Calculated properties

formula, space group, case, lab value, theory, calculated band gap [eV]
Sc₃InAl₂N₆, C2, under uniaxial strain of -3% in the [001] direction, -, WC, 1.1
titanium dioxide, Fd-3m, -, "TiO2 (anatase, I41/amd): band gap = 3.2 eV", PBE0, 5.8
alpha-germanium telluride, -, (0001) plane strained biaxially by +1.5%, "unstrained GeTe (distorted rock salt, R3m): band gap = 0.6 eV", HSE06@PBE, 0.7
tin(II) bromide, P-3m1, -, "SnBr2 (Pnma): band gap = 3.4 eV (powder, 300 K, diffuse reflectance)", rev-vdW-DF2, 1.8
Mg₈S₇Se, P3m1, -, -, HSE06@PBE, 3.5
Ni2Cu3, I4/mmm, "+3% uniaxial strain along [110], other dimensions held", -, GGA-PBE, 0.0
wurtzite ZnO, P63mc, -, "band gap = 3.35 eV (wurtzite, 300 K, direct)", GW (G0W0 from PBE), 2.0
demicheleite-(Cl) (bismuth sulfochloride), -, (001) plane strained biaxially by -1%, "unstrained BiSCl (SbSI type, Pnma): band gap = 1.89 eV", PBE0@PBE, 3.2